PBE predicts that NaCuH2S2 (C2) has a calculated E$_g$ (direct) of 2.520 eV.
PBEsol predicts that WMoSi2C4 (P3m1) has an E$_{form}$ of 0.20 eV atom⁻¹.
PBEsol gives cubic Ba2BiTaO6 (Fm-3m) (+3% uniaxial strain along [111], other dimensions held) a calculated E$_g$ (direct) of 2.520 eV. In experiments on Ba2BiTaO6 (R-3), the band gap is 3.2 eV (film, 40 nm, optical absorption).
PBEsol gives orthorhombic HfZrTi$_2$Se$_8$ (hafnium zirconium titanium selenide) (#25) an E$_{form}$ of -0.88 eV atom⁻¹.
revTPSS predicts that rhombohedral InSn intermetallic (#166) has an atomic volume of 25.9 Å³ per atom.
PBEsol predicts that hexagonal SrGa$_2$ intermetallic (#191) has a lattice parameter a of 4.315 angstrom, a unit-cell edge length c of 4.710 angstrom, a mass per unit volume of 4.964 g/cm3, a mean NN distance of 2.804 angstrom, a smallest first-neighbour distance of gallium of 2.491 angstrom and a longest Ga bond length in the first coordination shell of 2.491 angstrom. Experimentally, it has a = 4.348, c = 4.736 Å (Guinier powder XRD).
PBE predicts that Li2TaNbO6 (R-3) (+2% biaxial strain in the (10-10) plane, other dimensions held) has a mean NN distance of 2.017 angstrom, a smallest first-neighbour distance of oxygen of 1.999 angstrom and a longest O bond length in the first coordination shell of 2.090 angstrom.
MACE-MPA-0+D3(BJ) (machine-learned potential) predicts that a two-dimensional structure of BiSbSTe$_2$ (isotropic in-plane strain of +1.5%) (remark: without LO-TO splitting) has a highest optical phonon frequency at Γ of 263 cm-1.
HSEsol predicts that rhombohedral Au$_6$CdZrSe$_6$ (gold cadmium zirconium selenide) (#146) has a calculated E$_g$ (direct) of 1.310 eV.
SevenNet-0 (machine-learned potential) predicts that rock-salt SrSe (#225) has an atomic volume of 31.3 Å³ per atom. Experiment gives it a volume of 30.23 Å³/atom (diffraction).
PBEsol gives KCu4In6 (P-6m2) an atomic volume of 20.3 Å³ per atom.
MACE-MPA-0 (machine-learned potential) gives tetragonal In$_2$O$_2$Te (#139) a lowest Γ-point phonon frequency excluding acoustic modes (imaginary reported as negative) of -50.93 cm-1.
r²SCAN gives tetragonal Na$_4$LiF$_5$ (sodium lithium fluoride) (#139) a calculated E$_g$ (direct) of 7.349 eV.
RPBE predicts that monoclinic PtNi$_3$ intermetallic (#12) (ferromagnetic order) has an atomic volume of 12.6 Å³ per atom.
HSE06@PBE gives KNO3 (Pmmn) (started as P21/m) a calculated band gap E$_g$ of 5.18 eV.
MACE-MPA-0 (machine-learned potential) predicts that trigonal AgCuSn$_2$ intermetallic (#156) has a C$_{44}$ of 23.14 GPa, a ν$_H$ of 0.384, a longitudinal sound velocity v$_l$ (polycrystalline) of 3.119 km s⁻¹, a polycrystalline transverse sound velocity of 1.354 km s⁻¹ and a Debye temperature derived from elastic moduli of 163.3 K.